Computed values

| formula | space group | system | method | remark | theoretical min. direct gap [eV] | measured |
|---|---|---|---|---|---|---|
| ordered Sn0.5Ge0.5O2 | Cmmm, No. 65 | strained +3.6% in shear between [001] and [010] | HSE06@PBE | - | 2.756 | - |
| ordered Sc0.6In0.4N | I4/mmm, No. 139 | - | HSE06 | - | 1.447 | - |
| ordered In0.625Ga0.375N | P-4, No. 81 | +1% biaxial strain parallel to (001), zero out-of-plane strain | PBE | doubtful: the gap is so narrow that the bands may be crossed or inverted | 0.096 | - |
| InAlO3 | R-3c, No. 167 | at the lattice parameters of YAlO3 | AM05 | - | 1.898 | - |
| ScCu2GaO4 | P-3m1, No. 164 | ε_[0001] = +1.6%, uniaxial | HSE06 | - | 3.607 | - |
| ordered Cd0.5Zn0.5Se | P3m1, No. 156 | +1% biaxial strain parallel to (0001) | mBJ | - | 2.192 | unstrained Cd0.5Zn0.5Se (alloy, F-43m): band gap 2.1 eV (experimental value quoted from Adachi's 2009 compilation) |
| ordered MoS0.5Se1.5 | - | isolated sheet, in-plane ε_xx = ε_yy = +1.6% | HSE06@PBE | - | 1.749 | - |
| Ga5Al3N8 | Cm | +0.75% uniaxial strain along [001] | GLLB-SC | - | 4.229 | - |
| ordered In0.5Ga0.5S | P-6m2, No. 187 | - | HSE03 | - | 1.751 | - |
| Sc3InAl2N6 | Amm2, No. 38 | at the lattice parameters of Sc3GaAl2N6 | HSE06 | - | 2.721 | - |
| beta-HGaO2 | - | - | optB86b-vdW | - | 3.444 | HGaO2 (α, Pnma): optical gap 5.27 eV (direct allowed transition, sol-gel dip-coated film on quartz, UV-VIS absorption) |
| cubic perovskite PbTiO3 | - | Pm-3m starting model | PBE | - | 1.650 | - |
| ordered In0.5Al0.5N | Cm, No. 8 | ε_[010] = +2.4%, uniaxial | r2SCAN | - | 1.584 | In0.5Al0.5N (alloy, wurtzite, P63mc): optical gap 2.56 eV (film, sputtered on sapphire, degenerate n-type 10^20-10^21 cm-3, Burstein-Moss shifted) |
| InGaPAs | P3m1, No. 156 | - | HSE06 | - | 0.665 | - |
| ordered Sn0.5Ge0.5F4 | C2/m, No. 12 | - | PBE0 | - | 6.525 | - |
| cubic perovskite LiNbO3 | - | - | GW (G0W0 from PBE) | - | 3.529 | LiNbO3 (R3c): smallest direct gap 4.3 eV (single crystal, 298 K, direct transition) |
| rutile TiO2 | P42/mnm | - | r2SCAN | - | 2.220 | smallest direct gap 3.2 eV (rutile) |
| anatase-type ZrO2 | I41/amd, No. 141 | ε_[001] = -1.5%, uniaxial | PBEsol | - | 4.044 | unstrained ZrO2 (monoclinic, P21/c): smallest direct gap 5.3 eV (electron energy loss spectroscopy) |
| SnCdO2 | - | sheet | HSE06@PBE | - | 3.380 | - |
| Hf3S4Se2 | - | isolated sheet, in-plane ε_xx = ε_yy = -0.75% | HSE06@PBE | - | 1.932 | - |
| ordered Sc0.75Al0.25N | P-43m, No. 215 | - | B3LYP | - | 4.097 | - |
| Ba8As4OH2 | I4/mmm | -0.5% uniaxial strain along [001] | PBE | - | 0.748 | - |
| anhydrite (CaSO4) | - | -4.5% biaxial strain parallel to (010) | HSE06@PBE | - | 8.874 | - |
| ordered In0.75Ga0.25Se | P3m1, No. 156 | +1% biaxial strain parallel to (11-20) | HSE06@PBE | - | 0.961 | - |